B2 NiAl (Pm-3m); GGA-PBE; atomic volume 12.1 A^3/atom [measured: volume 11.96 Å³/atom (diffraction)]